Simulation summary

HoAgSe2 (P-42_1m) by HSE (remark: 4f levels left out) => calculated band gap 1.83 eV
Cu2SnBr6 (R-3) by HSE => calculated band gap 1.15 eV
Ba2InSbO6 (Fm-3m) by HSE => calculated band gap 2.62 eV
CaLuAlO4 (I4mm) by r²SCAN => calculated band gap 4.35 eV
Cu2GaSe2I (P-4m2) by HSE => calculated band gap 0.98 eV
CaBe2N2 (I4/mcm) by an optimally tuned hybrid => calculated band gap 4.20 eV
lead(II) iodide (PbI2) (Cm) by GGA-PBE => calculated band gap 1.27 eV; vs expt.: PbI2 (P-3m1): band gap 2.32 eV (298 K, direct)
Si2ON2 (I4/m) by DD-r2SCANH => calculated band gap 8.18 eV
Li2BaTiO4 (Ama2) by HSE => calculated band gap 6.11 eV
NaSrSb (P-62m) by HSE => calculated band gap 1.58 eV
Na2PtH6 (Fm-3m) by HSE => calculated band gap 4.61 eV
rhombohedral La2NiMnO6 (R-3) by GGA-PBE => calculated band gap 0.71 eV; vs expt.: La2NiMnO6 (P21/c): optical gap 1.42 eV (assuming direct allowed transitions, at an unstated temperature, from a Tauc plot of absorption, on a polycrystal)
Sr2Bi (I4/mmm) by HSE => calculated band gap 0.00 eV
Na3AuO2 (Ibam) by DD-r2SCANH with spin-orbit coupling => calculated band gap 3.27 eV
ScBe2C2 (P-3m1) by GGA-PBE => calculated band gap 0.00 eV
Rb5Br7 (P2/m), start: HSE06 by GW (G0W0@HSE06) => calculated band gap 5.28 eV
U2Pt2AuSi (Cmcm) by GGA-PBE => calculated band gap 0.00 eV
Na4Ir5Pd3B8 (P2) by r²SCAN => calculated band gap 0.00 eV
CuBS2 (R-3m) by r2SCANh => calculated band gap 0.00 eV; vs expt.: CuBS2 (I-42d): band gap 3.61 eV (powder, UV-Vis diffuse reflectance)
cesium hexafluoroarsenate (CsAsF6) (P3m1) by PBE0 => calculated band gap 9.22 eV
Bi2B3O6(PO4) (C2) by r²SCAN => calculated band gap 4.48 eV
CsSnBSe3 (P-1) by r²SCAN => calculated band gap 2.11 eV
Ti2BeSi2 (Immm) by GGA-PBE => calculated band gap 0.00 eV
Lu2TaO4(AsO4) (P2/c) by HSE => calculated band gap 5.76 eV